(1 0 0) tetragonal SnNi2LaSi surface in I4mm, No. 107, 6.4 Å film
functional: MACE-MPA-0 (machine-learned potential)
specific surface energy: 1.15 J/m2

orthorhombic ordered W0.5Mo0.5Te2 in Pmn2_1, No. 31
functional: PBE+D3(BJ)
density of states within about 0.4 eV of the Fermi energy: 0.327 states/eV per atom

pyrite-type gold diantimonide
functional: DFT (PBE)
cell volume per atom: 26.0 Å³/atom
experimental value: volume = 24.60 Å³/atom (diffraction)

(0 1 0) monoclinic Al3BP4 surface in Cm, No. 8, 5.6 Å film
functional: PBE0@PBE
calculated minimum vertical band gap: 2.224 eV

hexagonal GaInCu2O4 in P-6m2, No. 187, substitutional N impurity at the O site (N_O) (site 4 of 4), 1 in 24
functional: DFT (r2SCAN)
calculated largest spacing between adjacent energy levels near the Fermi level: 0.509 eV
calculated occupied-unoccupied gap: 0.000 eV

LiSrTiH6 in F-43m
functional: DFT (PBE)
highest spin moment of any atom: 0.748 μB

1T-SnSSe
functional: PBE+D3(BJ)
E_form: -0.44 eV/atom

cubic ordered AlAs0.75P0.25 in P-43m, No. 215
functional: DFT (PBE)
E_form: -0.52 eV/atom

In3ScTe4, (100)-oriented slab, about 8 Å thick, with Se for the outermost Te
functional: hybrid DFT (HSE06)
calculated band gap: 1.22 eV

(1 1 0) α-cesium chloride surface, 14.4 Å film
functional: revPBE
calculated band gap: 4.43 eV
experimental value: bulk CsCl (Pm-3m): band gap = 8.3 eV

SnPtSe4 in P-3m1, I substituting for Se (next to 3 Sn), 1 in 16
functional: MACE-MPA-0 (machine-learned potential)
remark: doubtful: it includes the strain energy of another functional's geometry
substitution energy E_sub: -0.13 eV

Cs3BrI2 in P4/mmm, (110) surface, 12.5 Å film
functional: SevenNet-0+D3(BJ) (machine-learned potential)
specific surface energy: 0.16 J/m2

TiTaCN in R3m, (11-20) surface, 6.1 Å film
functional: DFT (PBE)
remark: doubtful: it includes the strain energy of another functional's geometry
specific surface energy: 3.10 J/m2

nitratine (sodium nitrate)
functional: HSE06@PBE
calculated largest spacing between adjacent energy levels near the Fermi level: 5.117 eV
calculated occupied-unoccupied gap: 5.117 eV

orthorhombic IrCaS2O in Cmcm, No. 63
functional: DFT (PBE)
cell volume per atom: 16.6 Å³/atom

hexagonal Sc7La in P-6m2, No. 187
functional: PET-OMat-S (machine-learned potential)
Debye temperature from elastic constants: 280.1 K

rhombohedral ordered Si0.5Ge0.3Sn0.2 in R3m, No. 160
functional: DFT (PBEsol)
remark: doubtful: it includes the strain energy of another functional's geometry
E_form: 0.09 eV/atom

monoclinic Si2CO6 in C2, No. 5, neutral H interstitial defect (H_i), 36-atom cell, from the pure elements
functional: MACE-MPA-0 (machine-learned potential)
formation energy E_f: 0.41 eV

cubic Si7C in P-43m, No. 215, neutral Si antisite on the C site (Si_C), 32-atom cell, Si-rich
functional: DFT (LDA)
remark: doubtful: it includes the strain energy of another functional's geometry
formation energy E_f: -0.58 eV

(1 1 0) cubic FeV surface in Pm-3m, No. 221, 6.0 Å film
functional: DFT (LDA)
work function: 4.83 eV

(1 1 0) zinc-blende aluminum antimonide surface, 17.6 Å film
functional: hybrid DFT (HSE06)
calculated band gap: 1.34 eV
experimental value: bulk AlSb (cubic, F-43m): band gap = 1.62 eV (298 K)

trigonal PdNa2C2 in P-3m1, No. 164, substitutional B impurity at the C site (B_C), under -1.2% of biaxial strain in the (0001) plane (on the ordered crystal's own axes), 8.33% B
functional: AM05
cell spin magnetic moment: 1 μB
highest spin moment of any atom: 0.238 μB

(11-20) hexagonal FeNi surface in P-6m2, No. 187, 4.9 Å film
functional: DFT (PBEsol)
magnetic moment: 1.77 μB per atom

(11-20) hexagonal SnPbSb2 surface in P-6m2, No. 187, 5.1 Å film
functional: DFT (PBE)
remark: doubtful
density of states within about 0.2 eV of the Fermi energy: 0.684 states/eV per atom

tetragonal TiYGe in P4/nmm, No. 129
functional: rev-vdW-DF2
density of states within about 0.4 eV of the Fermi energy: 1.066 states/eV per atom

CsCNO in Pnma, (100) surface, 7.8 Å film
functional: HSE06@PBE
calculated minimum vertical band gap: 5.648 eV

InTe, neutral Te vacancy in a sheet, 36-atom cell
functional: HSE06+D3(BJ)
remark: doubtful
ionization potential (IP): 5.51 eV

cubic Sn2Au in Fm-3m, No. 225
functional: revPBE
density of states within about 0.2 eV of the Fermi energy: 0.525 states/eV per atom
mean Fermi speed: 9.926 10⁵ m/s

SnSi3C2Ge2 in Pm, P substituting for C (next to 3 Si and 1 Sn), 25% P
functional: DFT (LDA)
density of states within about 0.4 eV of the Fermi energy: 0.135 states/eV per atom

(11-20) rhombohedral BiNaSSe surface in R3m, No. 160, 6.1 Å film
functional: AM05
specific surface energy: 0.64 J/m2

orthorhombic titanium monosilicide (TiSi) in Cmmm, No. 65, (0 1 0) slab, 8.4 Å film
functional: DFT (PBE)
specific surface energy: 1.18 J/m2

Mn3Ti2NbP6 in P-31m
functional: BLYP
magnetic moment: 0.59 μB per atom